DFT results

SnGeTe2 (R-3m) was studied in PBE, where its volume equals 30.5 Å³/atom.
Within PBE0, LiCoF₄ (P2₁/c) (-3% [100] uniaxial strain) (remark: not the ground state) is found to have a calculated band gap of 4.74 eV.
Within PBEsol, YSc₂InN₄ (P2/m) (sheared by +3% between the [100] and [010] axes) is found to have an energy relative to the unstrained cell of 4.490 meV/atom and a shear stress of 3.907 GPa.
Within PBE, TiPtSSe₃ (P3m1) (remark: doubtful: it includes the strain energy of another functional's geometry) is found to have a formation energy of -0.77 eV/atom.
In₂PSb (P4̄m2) (P = 3 GPa) was studied in r²SCAN, where its volume equals 28.8 Å³/atom.
TiGa₃ (Pm3̄m) was studied in SCAN, where its density of states within about 0.2 eV of the Fermi level equals 0.504 states/eV per atom.
Within rev-vdW-DF2, SnMoSe₄ (P6̄m2) ((0001) in-plane biaxial strain of -1%) is found to have a density of states within about 0.2 eV of the Fermi level of 0.353 states/eV per atom, an energy relative to the unstrained cell of 1.262 meV/atom and a mean in-plane stress, positive in tension of -1.202 GPa.
Experimentally, unstrained CsPbBr3 (Pnma) has a hole mass of 0.24 m_e (single crystal, angle-resolved photoelectron spectroscopy). Within PBE, cubic CsPbBr₃ (Pm3̄m) (sheared by +0.75% between the [001] and [110] axes) is found to have a hole mass (harmonic mean over directions) of 0.181 m_e, an energy relative to the unstrained cell of 0.035 meV/atom and a shear stress of 0.032 GPa.
CuO (P4₂/mmc) (-1% [110] uniaxial strain) was studied in PBE, where its density of states within about 0.2 eV of the Fermi level equals 0.564 states/eV per atom, its mean Fermi velocity equals 2.910 10⁵ m/s, its energy relative to the unstrained cell equals 0.101 meV/atom and its uniaxial stress, positive in tension equals -0.291 GPa.
ZrAl₄Nb₃N₈ (R3m) (P = 10 GPa) was studied in LDA, where its volume equals 9.1 Å³/atom.
Within LDA, TiSiC₂ (P3m1) ((0001) in-plane biaxial strain of +1.2%) is found to have a volume of 11.3 Å³/atom.
MnCu₃ (Cmmm) (-1.5% [010] uniaxial strain) was studied in PBE (remark: not the ground state), where its density of states within about 0.2 eV of the Fermi level equals 0.457 states/eV per atom, its mean Fermi velocity equals 4.472 10⁵ m/s, its spin polarisation near the Fermi level equals -36.83 % and its largest spin moment on one atom equals 3.372 μB.
Experiment gives NiSi (Pnma) a formation enthalpy of -20.5 kcal/mol, or -0.444 eV/atom (298 K, listed as formation energy). B20 NiSi (P2₁3) was studied in PBEsol (remark: doubtful: it includes the strain energy of another functional's geometry), where its formation energy equals -0.50 eV/atom.
Within r²SCAN, Ru₃Ni₃P₄ (Pmm2) (+1.6% [001] uniaxial strain) is found to have a density of states within about 0.2 eV of the Fermi level of 0.527 states/eV per atom.
ZrPtP₂Cl₂ (Pm) was studied in PBE+D3(BJ), where its formation energy equals -0.88 eV/atom.
WMo3Te8 (Pmm2) (+1.6% biaxial strain in the (010) plane) was studied in GW (G₀W₀@PBE), where its calculated smallest direct gap equals 1.115 eV.
Within MACE-MPA-0 (machine-learned potential), MgCdSn₂O₆ (R3) ((0001) in-plane biaxial strain of +1%) is found to have an energy relative to the unstrained cell of 2.355 meV/atom and a mean in-plane stress, positive in tension of 3.043 GPa.
Hf₃Si₃N₈ (Pm) was studied in PET-MAD-S 1.6 (machine-learned potential), where its bulk modulus equals 170 GPa.
Zn₆S₃SeTe₂ (P3m1) was studied in PBE, where its calculated band gap equals 0.62 eV.
Hf₂Zr₂TiN₅ (I4mm) (sheared by +2.4% between the [001] and [110] axes) was studied in LDA, where its density of states within about 0.2 eV of the Fermi level equals 0.353 states/eV per atom, its energy relative to the unstrained cell equals 2.447 meV/atom and its shear stress equals 3.062 GPa.
Measurements on unstrained CuGa2 (P4/mmm) find a volume of 15.59 Å³/atom (diffraction). Within CHGNet 0.3.0 (machine-learned potential), θ-CuGa₂ (P4/mmm) (+0.5% [110] uniaxial strain) is found to have a volume of 16.3 Å³/atom.
When WO2 (P21/c) is measured, the volume is 11.09 Å³/atom (diffraction). WO₂ (P6₃/mmc) was studied in rVV10, where its volume equals 11.8 Å³/atom.
Within PBEsol, GeSi3O8 (C2/m) (+1% biaxial strain in the (100) plane) is found to have a hole mass (harmonic mean over directions) of 1.253 m_e, an energy relative to the unstrained cell of 2.557 meV/atom and a mean in-plane stress, positive in tension of 5.298 GPa.
Experimentally, SrAl2Si2 (P-3m1) at ambient pressure has a melting point of 1293 K (thermal analysis). SrAl2Si2 (P-3m1) (at 6 GPa) was studied in r²SCAN, where its density of states within about 0.2 eV of the Fermi level equals 0.102 states/eV per atom and its melting point equals 1286 K.
LuGe₂ (Cmmm) ((100) in-plane biaxial strain of -2%) was studied in r²SCAN, where its lattice constant a equals 3.923 Å, its lattice constant b equals 15.43 Å, its lattice constant c equals 3.865 Å, its density equals 9.094 g/cm³, its mean distance to the nearest neighbour equals 2.725 Å and its shortest distance from Ge to its first shell of neighbours equals 2.534 Å.
Ni₃Pd (Pmmn) was studied in PBE (remark: doubtful), where its density of states within about 0.2 eV of the Fermi level equals 2.027 states/eV per atom.
Within PBEsol, Sc2TaNbO8 (Immm) is found to have a volume of 11.8 Å³/atom.
TaReS₂Se₂ (P3m1) was studied in PBE+D3(BJ), where its density equals 8.594 g/cm³, its mean distance to the nearest neighbour equals 2.468 Å, its lattice constant a equals 3.315 Å, its lattice constant c equals 11.96 Å and its mean distance from the Re site to its 6 nearest neighbours equals 2.458 Å.
Within r²SCAN, a sheet of WMoS2Se2 (+1.6% uniaxial strain along a shortest lattice vector) is found to have a calculated band gap of 1.53 eV.
Within PBEsol, Na₆CSe (P6̄m2) is found to have a volume of 22.5 Å³/atom.
Within SCAN, TaMoSe₂Te₂ (P6̄m2) ((0001) in-plane biaxial strain of +1.2%) is found to have a density of states within about 0.2 eV of the Fermi level of 0.675 states/eV per atom.
Within MEAM (force field), CrFe4 (C2/m) is found to have a volume of 11.8 Å³/atom.